Crystal; Space group; Case; Functional; Remark; Volume [Å³/atom]; experimental value
ordered In₀.₇₅Ga₀.₂₅Te₀.₂₅Se₀.₇₅; P3m1, trigonal; -1% uniaxial strain along [11-20]; MACE-MPA-0+D3(BJ) (machine-learned potential); -; 30; -
zinc oxide; Cmc2₁, orthorhombic; -; PBE; -; 12; ZnO (P63mc): volume 11.90 Å³/atom (293 K, diffraction)
CdLi₃Na₃Br₈; C2/m, monoclinic; -0.75% biaxial strain in the (100) plane; PBEsol; -; 24; -
ZrGeSi₄N₈; Pm, monoclinic; -2.4% biaxial strain in the (001) plane; GFN1-xTB (tight binding); -; 12; -
In4Sb3N; P-43m; -; PBE; -; 30; -
Cd2Hg2ZnTe5; R3m; -; PBEsol; -; 33; -
tetragonal PbTiO3; P4mm; -; PET-OMat-S+D3(BJ) (machine-learned potential); -; 13; volume 12.66 Å³/atom (90 K, diffraction)
PAs; R3m, rhombohedral; -; LDA; doubtful: it relaxed to a cell whose proportions differ from the given one's by over 8%; 18; -
ordered In₀.₅Sc₀.₅N; R3m, rhombohedral; -; PET-MAD-S 1.6+D3(BJ) (machine-learned potential); -; 15; -
HfLiTeSe; R3m; at 8 GPa; MACE-MPA-0 (machine-learned potential); -; 20; -
ordered Sn₀.₄Si₀.₆; Cm, monoclinic; -1% biaxial strain in the (001) plane; SevenNet-0 (machine-learned potential); -; 26; -
CoIrRuTa; Pmmm, orthorhombic; -1% biaxial strain in the (100) plane; r2SCAN; -; 14; -
V4CN3; P3m1; -0.75% uniaxial strain along [11-20]; r2SCAN; -; 11; -
ZnSnPSb; Pmm2; -; PBEsol; -; 27; -
InGa4PSb4; R3m; +1% biaxial strain in the (10-10) plane; PET-OMat-S (machine-learned potential); -; 30; -
NiCo; P4/nmm, tetragonal; -; EAM (force field); -; 11; -
γ′-Ni3Al; Pm-3m; at 12 GPa; PET-OMat-S (machine-learned potential); -; 11; -
titanium orthosilicate; F4̄3m, cubic; -; r2SCAN; -; 20; -
GaIn₂PSb₂; I4̄m2, tetragonal; -2% uniaxial strain along [001]; r2SCAN; -; 30; -
zirconium nitride; P6₃/mmc, hexagonal; -0.8% biaxial strain in the (0001) plane; PBEsol; -; 12; unstrained ZrN (Fm-3m): volume 11.99 Å³/atom (diffraction)
indium bismuthide; P4/mmm, tetragonal; -; TPSS; -; 29; InBi (P4/nmm): volume 29.88 Å³/atom (diffraction)
silicon carbide; P6̄m2, hexagonal; -; GFN1-xTB (tight binding); -; 10; SiC (R3m): volume 10.33 Å³/atom (diffraction)
ordered HgS₀.₂₅Se₀.₂₅Te₀.₅; P3m1, trigonal; -; MACE-MPA-0 (machine-learned potential); -; 33; -
ordered NiGe₀.₅Si₀.₅; Pmc2₁, orthorhombic; -1% uniaxial strain along [010]; PBE; -; 13; -